Calculated properties

Within r²SCAN, Pt5Ge2 [C2/c] is found to have a mean atomic volume of 16.2 Å³ per atom.
Cd2Sn2AsP3 [C2] was studied in r2SCAN+rVV10, where its mean atomic volume equals 25.9 Å³ per atom.
Within r2SCAN+rVV10, ScSiI [P-3m1] is found to have a mean atomic volume of 24.7 Å³ per atom.
Within r²SCAN, Tl2Cu2S3 [Pnma] is found to have a mean atomic volume of 22.1 Å³ per atom.
Within r2SCAN+rVV10, CaPdCu [Pnma] is found to have a mean atomic volume of 18.7 Å³ per atom.
Within r²SCAN, NdPdZn [P-62m] is found to have a mean atomic volume of 20.8 Å³ per atom.
Measurements on La3NbO7 (Cmcm) find a volume of 15.01 Å³/atom (diffraction). La3NbO7 [Cmcm] was studied in HSE06, where its mean atomic volume equals 14.9 Å³ per atom.
Within r²SCAN, Sc2SnO2 [I4/mmm] is found to have a mean atomic volume of 17.1 Å³ per atom.
Within r2SCAN+rVV10, AgTi6S12 [P-31m] is found to have a mean atomic volume of 19.2 Å³ per atom.
Within r²SCAN, CuIn3Sb2Te2 [P-4m2] is found to have a mean atomic volume of 32.8 Å³ per atom.
When ZrP2 (Pnma) is measured, the volume is 16.69 Å³/atom (diffraction). Within r²SCAN, ZrP2 [Pnma] (treated as non-magnetic) is found to have a mean atomic volume of 16.8 Å³ per atom.
Ag8Cu8Zn8Sn7WSe32 [I-4] was studied in r2SCAN+rVV10, where its mean atomic volume equals 24.1 Å³ per atom.
wolframite-type ScNbO4 [P2/c] was studied in r²SCAN, where its mean atomic volume equals 11.6 Å³ per atom.
Within r²SCAN, Nb3Te [P4/nmm] is found to have a mean atomic volume of 21.2 Å³ per atom.
When ZnWO4 (P2/c) is measured, the volume is 11.03 Å³/atom (diffraction). Within HSE06, monoclinic ZnWO4 is found to have a mean atomic volume of 11.1 Å³ per atom.
Within r2SCAN+rVV10, ErZnAsO [P4/nmm] is found to have a mean atomic volume of 16.5 Å³ per atom.